Calculated properties

Ca3Si2As4 (P21/c) | HSE06 | volume: 23.8 Å³/atom [expt.: volume 23.92 Å³/atom (diffraction)]
chalcopyrite copper indium sulfide (I-42d) | HSE06+D3 | volume: 20.6 Å³/atom [expt.: volume 21.20 Å³/atom (diffraction)]
Li7Ti11O24 (C2/m) | r²SCAN | volume: 10.4 Å³/atom
Sc5GaTe4 (I4/m) | r²SCAN+rVV10 | volume: 24.5 Å³/atom
Fe3PtN (Pm-3m) | r²SCAN | volume: 11.4 Å³/atom
Mg2(BO3)F (Pnma) | r²SCAN | volume: 9.7 Å³/atom [expt.: volume 9.69 Å³/atom (diffraction)]
AlTeI (Pnnm) | HSE06 | volume: 43.1 Å³/atom
Ir11Zn6B5 (Pmm2) | r²SCAN | volume: 12.4 Å³/atom
AgZnGaS3 (Cm) | r²SCAN | volume: 20.9 Å³/atom
Ti2V2C3 (R-3m) | r²SCAN | volume: 10.5 Å³/atom
BiSc3S6 (Pnma) | r²SCAN | volume: 22.3 Å³/atom
NaLuTe2 (R-3m) | r²SCAN+rVV10 | volume: 30.1 Å³/atom
Ti2TaSe4 (C2/m) | r²SCAN | volume: 19.8 Å³/atom
UBr3F (C2/m) | r²SCAN+rVV10 | volume: 28.3 Å³/atom
YMgPd (P-62m) | r²SCAN | volume: 21.6 Å³/atom
CaGe2B2O8 (P-1) | r²SCAN+rVV10 | volume: 9.1 Å³/atom
La7PdNb24O72 (P1) | r²SCAN | volume: 14.0 Å³/atom
FeZn6 (C2/m) | r²SCAN | volume: 14.0 Å³/atom
CaMg4Sn2 (P42/mnm) | r²SCAN | volume: 25.3 Å³/atom
PdAl3 (P21/m) | r²SCAN | volume: 15.6 Å³/atom
Ba4O3H2 (Cmce) | r²SCAN | volume: 21.0 Å³/atom
ScNiCu (Imma) | r²SCAN | volume: 14.0 Å³/atom
La2GaN3 (C2/c) | r²SCAN | volume: 15.6 Å³/atom
Pm15LuSe8O48 (P1) | r²SCAN | volume: 12.9 Å³/atom